First-principles data

- Hf2CoN (No. 63), under uniaxial strain of -2.4% in the [010] direction, other dimensions fixed: PET-MAD-S 1.6 (machine-learned potential) energy relative to the unstrained structure 8.711 meV/atom, uniaxial stress (tension positive) -8.671 GPa
- BaCu2O2 (I41/amd), +4.5% shear strain between [001] and [100]: r2SCAN+D3(BJ) total (electronic + ionic) dielectric constant 14.4
- rock salt CaTe (No. 225): LAK computed bandgap 2.12 eV; vs observed: optical gap 4.1 eV
- Hf4AuSnN2 (No. 187): WC DOS near E_F (about ±0.2 eV) 0.373 states/eV per atom